DFT results

## rock-salt PbSe (Fm-3m)
DFT-PBE results
calculated direct band gap: 0.43 eV
observed: smallest direct gap = 0.29 eV (rocksalt, 300 K, direct)

## Ir2P (Fm-3m)
DFT-PBE results
density: 15.83 g/cm³
energy relative to the most stable decomposition products: -27 meV atom⁻¹
E_coh: 6.45 eV atom⁻¹
DOS at E_F: 0.29 per eV per atom
observed: density = 16.163 g/cm³ (x-ray)

## BiLu2LaO6 (Pmc2_1)
r²SCAN with spin-orbit coupling results
fraction of the CBM spin texture along a single axis (r2SCAN): 99 %
valley splitting at the valence band maximum (r2SCAN): 0.000 meV

## Mg2SiO4 (Imma)
DFT-r2SCAN results
density: 3.48 g/cm³
energy relative to the most stable decomposition products: 162 meV atom⁻¹
E_coh: 5.70 eV atom⁻¹
observed: Mg2SiO4 (olivine, Pnma): density = 3.217 g/cm³

## Ca2Hg2FeO5 (R-3m)
DFT-PBEsol results
density: 6.54 g/cm³
DOS at E_F: 0.05 per eV per atom

## Ba2ZnWO6 (barium zinc tungstate) (R-3m)
DFT-HSE06 results
calculated direct band gap: 4.54 eV

## AuRbI3 (C2/m)
DFT-HSE06 results
calculated direct band gap: 0.95 eV

## SrHfB2O6 (R-3)
DFT-PBE results
magnetic moment: 0.0 μ_B/atom

## Ti2Zr3Sb3S (P6_3/mcm)
DFT-r2SCAN results
density: 7.18 g/cm³
energy relative to the most stable decomposition products: 15 meV atom⁻¹
E_coh: 5.07 eV atom⁻¹
DOS at E_F: 0.63 per eV per atom

## KOs2O5(OH) (Cc)
r²SCAN+rVV10 results
formation enthalpy: -1.3 eV atom⁻¹

## NbKS3 (Cmcm)
HSEsol results
formation enthalpy: -1.2 eV atom⁻¹

## Ni4Co3Y12 (R3)
DFT-r2SCAN results
calculated band gap: 0.0 eV

## As2P2Te (P2_12_12_1), NM calculation
DFT-r2SCAN results
formation enthalpy: 0.1 eV atom⁻¹

## Yb3La3Sb4 (P4/nmm)
DFT-r2SCAN results
magnetic moment: 0.0 μ_B/atom

## Cs3SbO3 (P2_13)
HSEsol results
formation enthalpy: -1.5 eV atom⁻¹

## GdLaSb4 (Cmc2_1)
DFT-r2SCAN results
bulk modulus K: 57 GPa

## ZnSr2TeO6 (P2_1/c)
DFT-r2SCAN results
formation enthalpy: -2.2 eV atom⁻¹

## NaBe2(BO3)F2 (NBBF) (P321)
DFT-r2SCAN results
average volume per atom: 11 Å3/atom
observed: NaBe2(BO3)F2 (C2): volume = 10.66 Å³/atom (diffraction)

## CrCsF4 (P-62m)
r²SCAN+U results
formation enthalpy: -3.1 eV atom⁻¹

## MnV2O6 (C222)
DFT-r2SCAN results
average volume per atom: 19 Å3/atom
observed: MnV2O6 (C2/m): volume = 11.39 Å³/atom (diffraction)

## InCu3PtTm (R3m)
DFT-r2SCAN results
formation enthalpy: -0.5 eV atom⁻¹

## TlBiTe2 (thallium bismuth telluride) (R-3m)
DFT-r2SCAN results
average volume per atom: 36 Å3/atom

## VNbO4 (Cmmm)
DFT-r2SCAN results
magnetic moment: 0.0 μ_B/atom

## Ga2Mn (C2/m)
r²SCAN+rVV10 results
largest atom-resolved magnetic moment: 3.40 Bohr magnetons
saturation magnetic polarisation J_s: 0.00 T
absolute value of the spin polarization at E_F: 0.0 %
magnetic energy difference ΔE = E_other − E_FM (lowest-energy other order): -98.9 meV per magnetic atom

## V3O7 (trivanadium heptoxide) (P1)
DFT-r2SCAN results
remark: the magnetic order is undecided
magnetic moment: 0.1 μ_B/atom

## IrSiP (Pmn2_1)
DFT-r2SCAN results
density: 9.16 g/cm³
energy relative to the most stable decomposition products: 82 meV atom⁻¹
E_coh: 5.70 eV atom⁻¹

## KGeCl3 (R-3)
r²SCAN+rVV10 results
average volume per atom: 30 Å3/atom

## Sr6Lu17AgO32 (Pm)
DFT-HSE06 results
average volume per atom: 14 Å3/atom

## GeI4Br (P-1)
r²SCAN+D4 results
density: 4.31 g/cm³

## ordered IrSeBr0.5Cl0.5 (P3m1)
DFT-HSE06 results
calculated direct band gap: 2.44 eV

## infinite-layer SrFeO2 (P4/mmm)
DFT-PBE results
formation enthalpy: -1.9 eV atom⁻¹

## Ga4Fe4Mn2ScGe2 (Immm)
DFT-r2SCAN results
magnetic moment: 0.9 μ_B/atom